Calculated properties

Fe₂RhPt₂ [#12]
functional: r²SCAN
net moment: 1.61 μB per atom

Y₂MgMnO₆ [#14]
functional: r²SCAN+U
net moment: 0.30 μB per atom

Zr₂FeIr [#123]
functional: r²SCAN
net moment: 0.24 μB per atom

PbCr₅S₈ [#12]
functional: r²SCAN
net moment: 0.00 μB per atom

La₂Co₂In₂C [#12]
functional: r²SCAN
net moment: 0.00 μB per atom

Fe₂Ge₃O₈ [#12]
functional: r²SCAN+U
net moment: 0.00 μB per atom

AcInPuO6 [P-31c]
functional: r²SCAN+U
net moment: 0.22 μB per atom

LiMnP₂S₆ [#5]
functional: r²SCAN+rVV10
net moment: 0.00 μB per atom

Mn₂NbV₃O₁₂ [#6]
functional: r²SCAN+U
net moment: 0.56 μB per atom

double perovskite Ca₂CrSbO₆
functional: r²SCAN+U
net moment: 0.30 μB per atom
observed: saturation moment per atom 0.236 μB (powder, 5 K, magnetometry)

eveite (Mn₂(AsO₄)(OH))
functional: r²SCAN+U
net moment: 0.00 μB per atom

Sc₈Cu₂In [#12]
functional: r²SCAN
net moment: 0.10 μB per atom

Ba₂MnNbS₆ [#166]
functional: r²SCAN
net moment: 0.00 μB per atom

Co₄(C₂O₄)(PO₄)₂·2H₂O [#14]
functional: r²SCAN+U+rVV10
net moment: 0.00 μB per atom

NiPd3O6 [Cmmm]
functional: r²SCAN+U
net moment: 0.00 μB per atom

CoZn₂ [#63]
functional: r²SCAN
net moment: 0.00 μB per atom